Co₂MgO₄ in Pnma by DFT (r2SCAN) => lattice thermal conductivity in its best direction at 300 K by the Boltzmann equation in r2SCAN 26.30 W/(m K), ratio of the lattice thermal conductivity to the linear expansion at 300 K in r2SCAN 2.00 MW/m
Ge3N4 in P31c by DFT (r2SCAN) => lattice thermal conductivity in its best direction at 300 K by the Boltzmann equation in r2SCAN 59.23 W/(m K)
Al₄ZnP₄S in R3m, temperature: 300, grain: 20 by DFT (r2SCAN) => lattice thermal conductivity in its best direction at 300 K by the Boltzmann equation in r2SCAN 29.21 W/(m K), mean lattice thermal conductivity with one isotope of each element at 300 K by the Boltzmann equation in r2SCAN 24.25 W/(m K), share of the heat-carrying phonons' scattering that is by four-phonon collisions at 300 K by the Boltzmann equation in r2SCAN 7.8 %, free path beyond which half of the heat is carried at 300 K by the Boltzmann equation in r2SCAN 78.3 nm, lattice thermal conductivity along a at 300 K by the Boltzmann equation in r2SCAN 29.21 W/(m K), lattice thermal conductivity along b at 300 K by the Boltzmann equation in r2SCAN 29.21 W/(m K)
In₂TeO₆ in P321 by DFT (r2SCAN) => lattice thermal conductivity in its best direction at 300 K by the Boltzmann equation in r2SCAN 8.56 W/(m K)
CdZnSb2 in P21/c by DFT (r2SCAN) => lattice thermal conductivity in its best direction at 300 K by the Boltzmann equation in r2SCAN 1.33 W/(m K), mean lattice thermal conductivity with one isotope of each element at 300 K by the Boltzmann equation in r2SCAN 1.17 W/(m K), share of the heat-carrying phonons' scattering that is by four-phonon collisions at 300 K by the Boltzmann equation in r2SCAN 12.0 %, free path beyond which half of the heat is carried at 300 K by the Boltzmann equation in r2SCAN 66.1 nm, lattice thermal conductivity along a at 300 K by the Boltzmann equation in r2SCAN 1.31 W/(m K), lattice thermal conductivity along b at 300 K by the Boltzmann equation in r2SCAN 1.00 W/(m K)
IrPt₃S₈ in P2/m, temperature: 300 by DFT (r2SCAN) => lattice thermal conductivity in its best direction at 300 K by the Boltzmann equation in r2SCAN 68.33 W/(m K), mean lattice thermal conductivity with one isotope of each element at 300 K by the Boltzmann equation in r2SCAN 33.59 W/(m K), share of the heat-carrying phonons' scattering that is by four-phonon collisions at 300 K by the Boltzmann equation in r2SCAN 5.7 %, free path beyond which half of the heat is carried at 300 K by the Boltzmann equation in r2SCAN 140.1 nm, lattice thermal conductivity along a at 300 K by the Boltzmann equation in r2SCAN 23.76 W/(m K), lattice thermal conductivity along b at 300 K by the Boltzmann equation in r2SCAN 68.33 W/(m K)
IrPTe in R3, temperature: 300 by DFT (r2SCAN) => lattice thermal conductivity in its best direction at 300 K by the Boltzmann equation in r2SCAN 32.12 W/(m K), mean lattice thermal conductivity with one isotope of each element at 300 K by the Boltzmann equation in r2SCAN 33.46 W/(m K), share of the heat-carrying phonons' scattering that is by four-phonon collisions at 300 K by the Boltzmann equation in r2SCAN 4.6 %, free path beyond which half of the heat is carried at 300 K by the Boltzmann equation in r2SCAN 138.1 nm, lattice thermal conductivity along a at 300 K by the Boltzmann equation in r2SCAN 30.69 W/(m K), lattice thermal conductivity along b at 300 K by the Boltzmann equation in r2SCAN 30.69 W/(m K)
LiNa₂K₃AsP₁₇ in P1, temperature: 300 by DFT (r2SCAN) => lattice thermal conductivity in its best direction at 300 K by the Boltzmann equation in r2SCAN 0.33 W/(m K), mean lattice thermal conductivity with one isotope of each element at 300 K by the Boltzmann equation in r2SCAN 0.32 W/(m K), share of the heat-carrying phonons' scattering that is by four-phonon collisions at 300 K by the Boltzmann equation in r2SCAN 25.9 %, free path beyond which half of the heat is carried at 300 K by the Boltzmann equation in r2SCAN 8.8 nm, lattice thermal conductivity along a at 300 K by the Boltzmann equation in r2SCAN 0.31 W/(m K), lattice thermal conductivity along b at 300 K by the Boltzmann equation in r2SCAN 0.33 W/(m K)
Al₅Ga₃O₁₂ in Cm, temperature: 300 by DFT (r2SCAN) => lattice thermal conductivity in its best direction at 300 K by the Boltzmann equation in r2SCAN 33.70 W/(m K), mean lattice thermal conductivity with one isotope of each element at 300 K by the Boltzmann equation in r2SCAN 22.83 W/(m K), share of the heat-carrying phonons' scattering that is by four-phonon collisions at 300 K by the Boltzmann equation in r2SCAN 2.8 %, free path beyond which half of the heat is carried at 300 K by the Boltzmann equation in r2SCAN 83.7 nm, lattice thermal conductivity along a at 300 K by the Boltzmann equation in r2SCAN 15.70 W/(m K), lattice thermal conductivity along b at 300 K by the Boltzmann equation in r2SCAN 33.70 W/(m K)
Zn₂MgSe₃ in Cc by DFT (r2SCAN) => lattice thermal conductivity in its best direction at 300 K by the Boltzmann equation in r2SCAN 12.32 W/(m K)
KBaHfNbO6 in F-43m, temperature: 300 by DFT (r2SCAN) => lattice thermal conductivity in its best direction at 300 K by the Boltzmann equation in r2SCAN 7.50 W/(m K), mean lattice thermal conductivity with one isotope of each element at 300 K by the Boltzmann equation in r2SCAN 7.57 W/(m K), share of the heat-carrying phonons' scattering that is by four-phonon collisions at 300 K by the Boltzmann equation in r2SCAN 11.0 %, free path beyond which half of the heat is carried at 300 K by the Boltzmann equation in r2SCAN 14.7 nm, lattice thermal conductivity along a at 300 K by the Boltzmann equation in r2SCAN 7.50 W/(m K), lattice thermal conductivity along b at 300 K by the Boltzmann equation in r2SCAN 7.50 W/(m K)
Sn₃ZrO₈ in P2 by DFT (r2SCAN) => lattice thermal conductivity in its best direction at 300 K by the Boltzmann equation in r2SCAN 17.42 W/(m K)
V₂CdMg₂O₈ in Cmce by DFT (r2SCAN) => lattice thermal conductivity in its best direction at 300 K by the Boltzmann equation in r2SCAN 4.51 W/(m K)
PdZnO₂ in P4₂/mmc, temperature: 300 by DFT (r2SCAN) => lattice thermal conductivity in its best direction at 300 K by the Boltzmann equation in r2SCAN 41.96 W/(m K), mean lattice thermal conductivity with one isotope of each element at 300 K by the Boltzmann equation in r2SCAN 36.83 W/(m K), share of the heat-carrying phonons' scattering that is by four-phonon collisions at 300 K by the Boltzmann equation in r2SCAN 10.7 %, free path beyond which half of the heat is carried at 300 K by the Boltzmann equation in r2SCAN 57.2 nm, lattice thermal conductivity along a at 300 K by the Boltzmann equation in r2SCAN 41.96 W/(m K), lattice thermal conductivity along b at 300 K by the Boltzmann equation in r2SCAN 41.96 W/(m K)
Mg₂Sr₂Sb₃ in C2/m by r2SCAN+rVV10 => lattice thermal conductivity in its best direction at 300 K by the Boltzmann equation in r2SCAN 2.64 W/(m K)
Be₄HgTe₅ in I-4m2, temperature: 300 by DFT (r2SCAN) => lattice thermal conductivity in its best direction at 300 K by the Boltzmann equation in r2SCAN 5.57 W/(m K), mean lattice thermal conductivity with one isotope of each element at 300 K by the Boltzmann equation in r2SCAN 4.39 W/(m K), share of the heat-carrying phonons' scattering that is by four-phonon collisions at 300 K by the Boltzmann equation in r2SCAN 13.7 %, free path beyond which half of the heat is carried at 300 K by the Boltzmann equation in r2SCAN 22.5 nm, lattice thermal conductivity along a at 300 K by the Boltzmann equation in r2SCAN 5.57 W/(m K), lattice thermal conductivity along b at 300 K by the Boltzmann equation in r2SCAN 5.57 W/(m K)
AlSCl in P2₁3, temperature: 300 by DFT (r2SCAN) => lattice thermal conductivity in its best direction at 300 K by the Boltzmann equation in r2SCAN 0.54 W/(m K), mean lattice thermal conductivity with one isotope of each element at 300 K by the Boltzmann equation in r2SCAN 0.54 W/(m K), share of the heat-carrying phonons' scattering that is by four-phonon collisions at 300 K by the Boltzmann equation in r2SCAN 16.0 %, free path beyond which half of the heat is carried at 300 K by the Boltzmann equation in r2SCAN 14.0 nm, lattice thermal conductivity along a at 300 K by the Boltzmann equation in r2SCAN 0.54 W/(m K), lattice thermal conductivity along b at 300 K by the Boltzmann equation in r2SCAN 0.54 W/(m K)
ScOF in Pca2₁, temperature: 300 by DFT (r2SCAN) => lattice thermal conductivity in its best direction at 300 K by the Boltzmann equation in r2SCAN 5.51 W/(m K), mean lattice thermal conductivity with one isotope of each element at 300 K by the Boltzmann equation in r2SCAN 4.68 W/(m K), share of the heat-carrying phonons' scattering that is by four-phonon collisions at 300 K by the Boltzmann equation in r2SCAN 13.9 %, free path beyond which half of the heat is carried at 300 K by the Boltzmann equation in r2SCAN 3.3 nm, lattice thermal conductivity along a at 300 K by the Boltzmann equation in r2SCAN 5.51 W/(m K), lattice thermal conductivity along b at 300 K by the Boltzmann equation in r2SCAN 3.14 W/(m K)
AlHg₂RbTe₄ in P3₁21, temperature: 300 by DFT (r2SCAN) => lattice thermal conductivity in its best direction at 300 K by the Boltzmann equation in r2SCAN 0.39 W/(m K), mean lattice thermal conductivity with one isotope of each element at 300 K by the Boltzmann equation in r2SCAN 0.32 W/(m K), share of the heat-carrying phonons' scattering that is by four-phonon collisions at 300 K by the Boltzmann equation in r2SCAN 16.0 %, free path beyond which half of the heat is carried at 300 K by the Boltzmann equation in r2SCAN 14.3 nm, lattice thermal conductivity along a at 300 K by the Boltzmann equation in r2SCAN 0.39 W/(m K), lattice thermal conductivity along b at 300 K by the Boltzmann equation in r2SCAN 0.39 W/(m K)
chalcopyrite ZnGeP2 in I-42d, temperature: 300 by DFT (r2SCAN) => lattice thermal conductivity in its best direction at 300 K by the Boltzmann equation in r2SCAN 41.47 W/(m K), mean lattice thermal conductivity with one isotope of each element at 300 K by the Boltzmann equation in r2SCAN 45.01 W/(m K), share of the heat-carrying phonons' scattering that is by four-phonon collisions at 300 K by the Boltzmann equation in r2SCAN 8.7 %, free path beyond which half of the heat is carried at 300 K by the Boltzmann equation in r2SCAN 503.2 nm, lattice thermal conductivity along a at 300 K by the Boltzmann equation in r2SCAN 41.38 W/(m K), lattice thermal conductivity along b at 300 K by the Boltzmann equation in r2SCAN 41.38 W/(m K); vs experiment: thermal conductivity = 35 W/(m K) (in the basal plane, 300 K)
RuBO3 in R-3c, temperature: 300 by DFT (r2SCAN) (remark: without scattering by spins) => lattice thermal conductivity in its best direction at 300 K by the Boltzmann equation in r2SCAN 50.79 W/(m K), mean lattice thermal conductivity with one isotope of each element at 300 K by the Boltzmann equation in r2SCAN 52.17 W/(m K), lattice thermal conductivity along a at 300 K by the Boltzmann equation in r2SCAN 50.79 W/(m K), lattice thermal conductivity along b at 300 K by the Boltzmann equation in r2SCAN 50.79 W/(m K), lattice thermal conductivity along c at 300 K by the Boltzmann equation in r2SCAN 46.50 W/(m K)
GeSi₅ in I-4m2, temperature: 300 by r2SCAN+rVV10 => lattice thermal conductivity in its best direction at 300 K by the Boltzmann equation in r2SCAN 74.78 W/(m K), mean lattice thermal conductivity with one isotope of each element at 300 K by the Boltzmann equation in r2SCAN 74.02 W/(m K), share of the heat-carrying phonons' scattering that is by four-phonon collisions at 300 K by the Boltzmann equation in r2SCAN 5.0 %, free path beyond which half of the heat is carried at 300 K by the Boltzmann equation in r2SCAN 475.7 nm, lattice thermal conductivity along a at 300 K by the Boltzmann equation in r2SCAN 74.78 W/(m K), lattice thermal conductivity along b at 300 K by the Boltzmann equation in r2SCAN 74.78 W/(m K)
NbBO₄ in I4₁/amd, temperature: 300, grain: 20 by DFT (r2SCAN) => lattice thermal conductivity in its best direction at 300 K by the Boltzmann equation in r2SCAN 46.24 W/(m K), mean lattice thermal conductivity with one isotope of each element at 300 K by the Boltzmann equation in r2SCAN 38.65 W/(m K), share of the heat-carrying phonons' scattering that is by four-phonon collisions at 300 K by the Boltzmann equation in r2SCAN 2.3 %, free path beyond which half of the heat is carried at 300 K by the Boltzmann equation in r2SCAN 109.2 nm, lattice thermal conductivity along a at 300 K by the Boltzmann equation in r2SCAN 34.59 W/(m K), lattice thermal conductivity along b at 300 K by the Boltzmann equation in r2SCAN 34.59 W/(m K)
Ga₂ZnSiN₄ in I-42m, temperature: 300, grain: 20 by DFT (r2SCAN) => lattice thermal conductivity in its best direction at 300 K by the Boltzmann equation in r2SCAN 74.04 W/(m K), mean lattice thermal conductivity with one isotope of each element at 300 K by the Boltzmann equation in r2SCAN 79.86 W/(m K), share of the heat-carrying phonons' scattering that is by four-phonon collisions at 300 K by the Boltzmann equation in r2SCAN 3.3 %, free path beyond which half of the heat is carried at 300 K by the Boltzmann equation in r2SCAN 403.9 nm, lattice thermal conductivity along a at 300 K by the Boltzmann equation in r2SCAN 74.04 W/(m K), lattice thermal conductivity along b at 300 K by the Boltzmann equation in r2SCAN 74.04 W/(m K)
MnBaO₃ in P6₃cm, temperature: 300 by DFT (r2SCAN) (remark: without scattering by spins) => lattice thermal conductivity in its best direction at 300 K by the Boltzmann equation in r2SCAN 28.90 W/(m K), mean lattice thermal conductivity with one isotope of each element at 300 K by the Boltzmann equation in r2SCAN 11.50 W/(m K), lattice thermal conductivity along a at 300 K by the Boltzmann equation in r2SCAN 1.94 W/(m K), lattice thermal conductivity along b at 300 K by the Boltzmann equation in r2SCAN 1.94 W/(m K), lattice thermal conductivity along c at 300 K by the Boltzmann equation in r2SCAN 28.90 W/(m K)
CuZnAuSiTe4 in I-4, temperature: 300 by DFT (r2SCAN) => lattice thermal conductivity in its best direction at 300 K by the Boltzmann equation in r2SCAN 1.14 W/(m K), mean lattice thermal conductivity with one isotope of each element at 300 K by the Boltzmann equation in r2SCAN 1.06 W/(m K), share of the heat-carrying phonons' scattering that is by four-phonon collisions at 300 K by the Boltzmann equation in r2SCAN 20.8 %, free path beyond which half of the heat is carried at 300 K by the Boltzmann equation in r2SCAN 30.3 nm, lattice thermal conductivity along a at 300 K by the Boltzmann equation in r2SCAN 1.14 W/(m K), lattice thermal conductivity along b at 300 K by the Boltzmann equation in r2SCAN 1.14 W/(m K)
K4Sr28Sn11Bi28 in P222 by r2SCAN+rVV10 => lattice thermal conductivity in its best direction at 300 K by the Boltzmann equation in r2SCAN 0.33 W/(m K)
Bi₂MgK₄ in R-3m, temperature: 300 by DFT (r2SCAN) => lattice thermal conductivity in its best direction at 300 K by the Boltzmann equation in r2SCAN 0.86 W/(m K), mean lattice thermal conductivity with one isotope of each element at 300 K by the Boltzmann equation in r2SCAN 0.82 W/(m K), share of the heat-carrying phonons' scattering that is by four-phonon collisions at 300 K by the Boltzmann equation in r2SCAN 11.9 %, free path beyond which half of the heat is carried at 300 K by the Boltzmann equation in r2SCAN 22.9 nm, lattice thermal conductivity along a at 300 K by the Boltzmann equation in r2SCAN 0.86 W/(m K), lattice thermal conductivity along b at 300 K by the Boltzmann equation in r2SCAN 0.86 W/(m K)
Al₂SeO₆ in Pnnm by DFT (r2SCAN) => lattice thermal conductivity in its best direction at 300 K by the Boltzmann equation in r2SCAN 30.23 W/(m K)
ZnGeN₂ in Pmc2₁, temperature: 300 by DFT (r2SCAN) => lattice thermal conductivity in its best direction at 300 K by the Boltzmann equation in r2SCAN 84.37 W/(m K), mean lattice thermal conductivity with one isotope of each element at 300 K by the Boltzmann equation in r2SCAN 80.52 W/(m K), share of the heat-carrying phonons' scattering that is by four-phonon collisions at 300 K by the Boltzmann equation in r2SCAN 3.9 %, free path beyond which half of the heat is carried at 300 K by the Boltzmann equation in r2SCAN 412.3 nm, lattice thermal conductivity along a at 300 K by the Boltzmann equation in r2SCAN 84.37 W/(m K), lattice thermal conductivity along b at 300 K by the Boltzmann equation in r2SCAN 59.75 W/(m K)
AlScBr₆ in R3, temperature: 300 by r2SCAN+rVV10 => lattice thermal conductivity in its best direction at 300 K by the Boltzmann equation in r2SCAN 2.64 W/(m K), mean lattice thermal conductivity with one isotope of each element at 300 K by the Boltzmann equation in r2SCAN 1.99 W/(m K), share of the heat-carrying phonons' scattering that is by four-phonon collisions at 300 K by the Boltzmann equation in r2SCAN 10.4 %, free path beyond which half of the heat is carried at 300 K by the Boltzmann equation in r2SCAN 23.9 nm, lattice thermal conductivity along a at 300 K by the Boltzmann equation in r2SCAN 2.64 W/(m K), lattice thermal conductivity along b at 300 K by the Boltzmann equation in r2SCAN 2.64 W/(m K)
SnMg₂SiN₄ in I-42m by DFT (r2SCAN) => lattice thermal conductivity in its best direction at 300 K by the Boltzmann equation in r2SCAN 53.08 W/(m K)